Simulation summary

We ran PBEsol on CaCdGe (space group P-62m) (on the lattice of CaCdPb) and found that its theoretical band gap is 0.00 eV.
When 3R-MoS2 (space group R3m) is calculated with PBE0@PBE, the theoretical band gap is 1.91 eV.
We ran PBEsol on Th2BiN2 (space group I4/mmm) (at a pressure of 1 GPa) and found that its theoretical band gap is 0.00 eV.
We ran HSE06@PBE on GeBi2Sb2Se7 (space group P3m1) (remark: doubtful: the step to a band edge, which was taken from another method's bands, may not hold here) and found that its theoretical band gap is 0.33 eV.
When NaLa2FeO6 (space group R-3) (+2% biaxial strain in the (11-20) plane) is calculated with HSE06, the theoretical band gap is 2.34 eV.
In experiments on unstrained InS (orthorhombic, Pnnm), the band gap is 2.11 eV (single crystal, 10 K, optical absorption). We ran HSE06@PBE on InS (space group R3m) (in the InSe lattice) and found that its theoretical band gap is 0.84 eV.
When InGa2PBi2 (space group I-4m2) (+3% (001) biaxial strain, out-of-plane dimension fixed) is calculated with r2SCAN+rVV10, the theoretical band gap is 0.00 eV.
When BaMgBiCl (space group P4/nmm) (at 0.5 GPa) is calculated with RPBE, the theoretical band gap is 0.00 eV.
We ran PBE0@PBE on gamma-Li3AsO4 (space group Pnma) and found that its theoretical band gap is 6.83 eV.
When KSbN2O8 (space group R-3) (+1.5% (0001) biaxial strain) is calculated with PBEsol+D3(BJ), the theoretical band gap is 2.11 eV.
As measured, unstrained BaTiO3 (tetragonal, P4mm) has a band gap of 3.2 eV (approximate). When rhombohedral BaTiO3 (space group R3m) (-1.5% uniaxial strain along [0001], other dimensions held) is calculated with PBEsol0, the theoretical band gap is 4.65 eV.
When ordered Cd0.5Hg0.5S (space group P3m1) (P3m1 atomic arrangement with 33% mixed pairs) is calculated with TPSS, the theoretical band gap is 0.37 eV.
We ran PBEsol on an isolated sheet of Nb4SiSe4 (in the Nb4SiTe4 lattice) and found that its theoretical band gap is 0.00 eV.
We ran PBE on ordered Hf0.4Ti0.6N (space group I4/mmm) (+1.2% uniaxial deformation along [001]) and found that its theoretical band gap is 0.00 eV.
In experiments on unstrained Ca3WO6 (P21/c), the band gap is 3.6 eV (powder, diffuse reflectance). When Ca3WO6 (space group R-3) (+1% biaxial strain in the (0001) plane) is calculated with HSE06@PBE, the theoretical band gap is 5.18 eV.
We ran GW (G0W0@PBE) on CsNbF6 (space group R-3) (-0.5% uniaxial deformation along [0001]) and found that its theoretical band gap is 9.60 eV.